1. PdTi₃ (space group Cmcm): GGA-PBEsol heat of formation -0.29 eV/atom
2. Ga4AsBi3 (space group P-43m): GGA-PBEsol lowest q = 0 optical phonon frequency ν_opt (minus sign if imaginary) 33.98 cm⁻¹
3. hexagonal cadmium(II) sulfide, uniaxial [0001] strain of +1%: PET-OMAD-S (machine-learned potential) volume 24.8 Å³ per atom; vs observed: unstrained CdS (P63mc): volume 25.12 Å³/atom (diffraction)
4. RbC2O2 (space group C2/m): HSE06 calculated Eg 4.20 eV
5. CrB-type tantalum monoboride: r²SCAN-L volume 11.3 Å³ per atom; vs observed: volume 11.21 Å³/atom (diffraction)
6. AlGaAsSb (space group Pmc2₁), (100) biaxial strain, ε = -0.5%: HSE06 volume 25.7 Å³ per atom
7. Al₉WNbAg (space group Fmm2): SG4 (remark: doubtful: it includes the strain energy of another functional's geometry) heat of formation -0.14 eV/atom
8. Al₂GaScN₄ (space group Cmmm), uniaxial [100] strain of +1.2%: r²SCAN volume 9.5 Å³ per atom
9. TaSTe (space group F-43m): r²SCAN lowest q = 0 optical phonon frequency ν_opt (minus sign if imaginary) 70.36 cm⁻¹
10. Mn₂B (dimanganese boride) (space group I4/mcm): GGA-PBEsol density of states within about 0.2 eV of the Fermi energy 0.802 states/eV per atom
11. Al₄NbTi (space group F-43m): PET-MAD-S 1.6 (machine-learned potential) volume 15.7 Å³ per atom
12. Ga₂Rh₃Nb (space group P4/mmm): PET-OMat-S (machine-learned potential) c44 96.99 GPa, νH 0.304, longitudinal sound velocity vl (polycrystalline) 5.527 km/s, transverse acoustic velocity vT in polycrystalline form 2.936 km/s, Debye temperature ΘD from the average sound velocity 399.4 K
13. NiSn (space group P63/mmc), +0.75% uniaxial strain along [0001]: WC volume 16.8 Å³ per atom; vs observed: unstrained NiSn (P63/mmc): volume 18.18 Å³/atom (diffraction)
14. SrRa₃Te₄ (space group Cmmm): PET-MAD-S 1.6 (machine-learned potential) bulk modulus 26 GPa
15. MnAu4 (space group I4/m): MACE-MPA-0 (machine-learned potential) heat of formation -0.08 eV/atom
16. perovskite gadolinium scandate, uniaxial [001] strain of -3%: GGA-PBEsol largest atomic spin magnetic moment 6.844 μ_B, strain energy per atom 7.304 meV/atom, uniaxial stress (+ tensile, − compressive) -6.132 GPa
17. Cu₂BeBr₄ (space group I-42m): PET-OMAD-S (machine-learned potential) heat of formation -0.67 eV/atom
18. PdTi₈ (space group I4/mmm): HSE06 density of states within about 0.2 eV of the Fermi energy 1.188 states/eV per atom
19. GeO₂ (germanium oxide) (space group I-4m2): PET-MAD-S 1.6+D3(BJ) (machine-learned potential) volume 16.7 Å³ per atom; vs observed: GeO2 (P42/mnm): volume 9.21 Å³/atom (diffraction)
20. Al₂AsSb (space group P-4m2), +2.4% biaxial strain in (001), no Poisson relaxation: GGA-PBEsol (remark: without LO-TO splitting) highest optical phonon frequency at Γ 336 cm⁻¹
21. CuZrGe₂ (space group P4/nmm): optB88-vdW density of states within about 0.2 eV of the Fermi energy 0.432 states/eV per atom
22. MoSi2-type PdTi₂: HSE06 volume 15.9 Å³ per atom; vs observed: volume 16.00 Å³/atom (diffraction)
23. ZnMgCa₄O₆ (space group C2/m): r²SCAN static εr 17.6
24. AlRbBrCl₅ (space group P1): GGA-PBEsol heat of formation -1.40 eV/atom